DFT results

C1 Ca4 I2 S1 (C2/m) by DFT-PBE (remark: without LO-TO splitting) -> highest-frequency Γ mode without LO–TO splitting 419 cm-1
nickeline (NiAs) (P63/mmc), -1% biaxial strain in the (0001) plane by DFT-PBEsol (remark: without LO-TO splitting) -> highest-frequency Γ mode without LO–TO splitting 284 cm-1
Cd1 H2 O2 (P-3m1), under biaxial strain of -1.6% in the (0001) plane by DFT (LDA) (remark: without LO-TO splitting) -> highest-frequency Γ mode without LO–TO splitting 3499 cm-1; vs experimental value: unstrained Cd1 H2 O2 (P-3m1): highest zone-centre phonon 3607 cm⁻¹ (powder, infrared absorption)
ordered Sc0.5Al0.5N (P4/mmm), under biaxial strain of -0.8% in the (110) plane by DFT-r2SCAN (remark: without LO-TO splitting) -> highest-frequency Γ mode without LO–TO splitting 672 cm-1
Al2Mo intermetallic (P-3m1) by EAM (force field) (remark: doubtful; without LO-TO splitting) -> highest-frequency Γ mode without LO–TO splitting 280 cm-1
ordered ZnS0.5Te0.5 (R3m), +2.25% strain applied along the [0001] axis by vdW-DF-cx (remark: without LO-TO splitting) -> highest-frequency Γ mode without LO–TO splitting 282 cm-1
cadmium sulfide CdS (P6_3mc) by DFT-PBE (remark: without LO-TO splitting) -> highest-frequency Γ mode without LO–TO splitting 281 cm-1; vs experimental value: CdS (F-43m): highest zone-centre phonon 246 cm⁻¹ (film, 4.1 nm, 100 K, in situ resonant Raman)
lanthanum titanium bismuth oxide La2TiBiO6 (P4/mmm) by SevenNet-l3i5 (machine-learned potential) (remark: without LO-TO splitting) -> highest-frequency Γ mode without LO–TO splitting 719 cm-1
calcium zinc oxide CaZnO2 (P3m1) by DFT-PBE (remark: without LO-TO splitting) -> highest-frequency Γ mode without LO–TO splitting 499 cm-1
CoNiAl2 (P4/mmm), at 12 GPa by DFT (LDA) (remark: without LO-TO splitting) -> highest-frequency Γ mode without LO–TO splitting 434 cm-1
S2 Se1 Zn3 (P3m1) by Stillinger-Weber (force field) (remark: without LO-TO splitting) -> highest-frequency Γ mode without LO–TO splitting 461 cm-1
ruthenium vanadium oxide RuV3O8 (Cmmm) by CHGNet 0.3.0 (machine-learned potential) (remark: doubtful: it relaxed to a cell whose proportions differ from the given one's by over 8%; without LO-TO splitting) -> highest-frequency Γ mode without LO–TO splitting 647 cm-1
sodium silver iodide Na2AgI3 (P-3m1), under biaxial strain of +0.8% in the (0001) plane by SevenNet-0 (machine-learned potential) (remark: without LO-TO splitting) -> highest-frequency Γ mode without LO–TO splitting 153 cm-1
ordered Ge0.125Si0.875 (Pmm2), sheared by +3% between the [100] and [010] axes by DFT-PBEsol (remark: without LO-TO splitting) -> highest-frequency Γ mode without LO–TO splitting 502 cm-1
chromium iridium silicide CrIr3Si4 (R3) by PET-OMat-S (machine-learned potential) (remark: without LO-TO splitting) -> highest-frequency Γ mode without LO–TO splitting 442 cm-1
wurtzite GaP (P63mc), +2.4% uniaxial strain along [11-20] by DFT-PBE (remark: without LO-TO splitting) -> highest-frequency Γ mode without LO–TO splitting 352 cm-1; vs experimental value: unstrained GaP (F-43m): highest zone-centre phonon 366 cm⁻¹ (300 K, infrared reflectivity)
cubic BaF2 (Fm-3m) by DFT-PBE (remark: without LO-TO splitting) -> highest-frequency Γ mode without LO–TO splitting 236 cm-1; vs experimental value: highest zone-centre phonon 240.9 cm⁻¹ (fluorite, single crystal, 300 K, Raman spectroscopy)
β-CuCl by PET-OMat-S (machine-learned potential) (remark: without LO-TO splitting) -> highest-frequency Γ mode without LO–TO splitting 254 cm-1; vs experimental value: CuCl (F-43m): highest zone-centre phonon 166 cm⁻¹ (4.2 K, inelastic neutron scattering)
Ca4PBiO (I4mm), +1% biaxial strain in the (100) plane, other dimensions held by DFT-PBE (remark: without LO-TO splitting) -> highest-frequency Γ mode without LO–TO splitting 349 cm-1
RuSi2 (Fm-3m) by revPBE (remark: without LO-TO splitting) -> highest-frequency Γ mode without LO–TO splitting 244 cm-1
ordered In0.5Ga0.25Al0.25P (R3m) by DFT-PBEsol (remark: without LO-TO splitting) -> highest-frequency Γ mode without LO–TO splitting 431 cm-1
CdAs2 (I4122), +3% biaxial strain in the (001) plane by CHGNet 0.3.0 (machine-learned potential) (remark: without LO-TO splitting) -> highest-frequency Γ mode without LO–TO splitting 194 cm-1
C1 Ru4 Si3 (R3) by MACE-MPA-0 (machine-learned potential) (remark: without LO-TO splitting) -> highest-frequency Γ mode without LO–TO splitting 523 cm-1
RuPd2Ni3Si3 (Amm2) by SevenNet-l3i5 (machine-learned potential) (remark: without LO-TO splitting) -> highest-frequency Γ mode without LO–TO splitting 386 cm-1